Simulation summary

Task: estimate the DFT (PBEsol) result for YAlNAs (P3m1) (remark: without LO-TO splitting).
Answer: highest Γ-point phonon frequency 646 cm^-1

Task: estimate the DFT (PBEsol) result for PtCu₂ (Immm) (remark: without LO-TO splitting).
Answer: highest Γ-point phonon frequency 220 cm^-1

Task: estimate the MACE-MPA-0 (machine-learned potential) result for B2 AuZn (Pm-3m) (+1% uniaxial strain along [111], other dimensions held) (remark: without LO-TO splitting).
Answer: highest Γ-point phonon frequency 123 cm^-1

Task: estimate the DFT (PBEsol) result for calcium fluoride (Fm3̄m) (+2% biaxial strain in the (111) plane) (remark: without LO-TO splitting).
Answer: highest Γ-point phonon frequency 315 cm^-1
As measured, unstrained CaF2 (fluorite, Fm-3m) has a highest zone-centre phonon of 323 cm⁻¹ (single crystal, 300 K, Raman spectroscopy).

Task: estimate the DFT (r2SCAN) result for B2 LuAu (Pm3̄m) (+1.5% biaxial strain in the (001) plane) (remark: without LO-TO splitting).
Answer: highest Γ-point phonon frequency 84 cm^-1

Task: estimate the DFT (r2SCAN) result for ZrTaGe₂ (R3̄m) (remark: without LO-TO splitting).
Answer: highest Γ-point phonon frequency 248 cm^-1

Q: What does PET-MAD-S 1.6 (machine-learned potential) give for InCu₂Sb (P6̄m2) (remark: without LO-TO splitting)?
A: The highest Γ-point phonon frequency is 219 cm^-1.

Task: estimate the MEAM (force field) result for hexagonal close-packed yttrium (remark: without LO-TO splitting).
Answer: highest Γ-point phonon frequency 139 cm^-1